PBEsol predicts that TiNb11 (space group Immm) (at 2 GPa) has an electronic density of states near the Fermi level (within about 0.4 eV) of 1.416 states/eV per atom.
r2SCAN predicts that C15 YNi2 has a density of 7.588 g/cc, an average nearest-neighbour interatomic distance of 2.663 Å, a unit-cell edge length a of 7.121 Å and an average distance from the Y site to its 16 nearest neighbors of 2.985 Å. In experiments on YNi2 (Fd-3m), a = 7.182 Å (C15).
PET-OMat-S (machine-learned potential) predicts that NaMg2AlSeS3 (space group Cm) has a mean atomic volume of 24.1 A^3/atom.
vdW-DF-cx predicts that CdN3 (space group P21/c) has a hole effective mass mh* harmonically averaged over directions of 0.415 mₑ.
r2SCAN gives ZrIr7 (space group Fm-3m) (ε_[110] = -2%, uniaxial) an electronic density of states near the Fermi level (within about 0.2 eV) of 0.685 states/eV per atom, an elastic strain energy of 10.49 meV atom⁻¹ and a σ (uniaxial, tension positive) of -11.54 GPa.
PBEsol gives ruthenium sesquisilicide (space group P-3m1) a mean atomic volume of 14.0 A^3/atom. In the lab, Ru2Si3 (P-4c2) shows a volume of 13.47 Å³/atom (diffraction).
SevenNet-0 (machine-learned potential) predicts that CeCoNiAs2 (space group P4/nmm) (ε_[110] = -2.4%, uniaxial) has a mean atomic volume of 16.3 A^3/atom.
HSE06 predicts that HfZr2C2 (space group P3m1) has a computed VBM–CBM gap of 0.00 eV.
PBEsol predicts that CaLu2O4 (space group Fd-3m) has a bulk modulus B of 129 GPa.
r²SCAN+rVV10 gives TaNbVWTe8 (space group Cm) a mean atomic volume of 26.8 A^3/atom.
HISS gives IrPd (space group I41/amd) (cell parameters taken from IrNi) an electronic density of states near the Fermi level (within about 0.2 eV) of 0.594 states/eV per atom and a mean magnitude of the group velocity on the Fermi surface of 6.540 10⁵ m/s.
SG4 predicts that Pd2SbTe3 (space group P-3m1) has a mean atomic volume of 23.3 A^3/atom.
r²SCAN50 predicts that Yb6O6SeS2 (space group P-31m) (remark: 4f levels left out) has a computed VBM–CBM gap of 6.24 eV.
PET-OMat-S (machine-learned potential) predicts that Mn4TaNbO9 (space group P3c1) has a mean atomic volume of 12.2 A^3/atom.
GLLB-SC predicts that potassium tantalate (space group Cmmm) has a hole effective mass mh* harmonically averaged over directions of 2.262 mₑ.
HSE06+D3(BJ) predicts that Hf3Te2 (space group I4/mmm) (biaxially strained by +2.4% in the (001) plane, cell otherwise fixed) has an electronic density of states near the Fermi level (within about 0.2 eV) of 0.342 states/eV per atom, an elastic strain energy of 22.63 meV atom⁻¹ and a half-trace of the in-plane stress tensor (compression negative) of 6.112 GPa.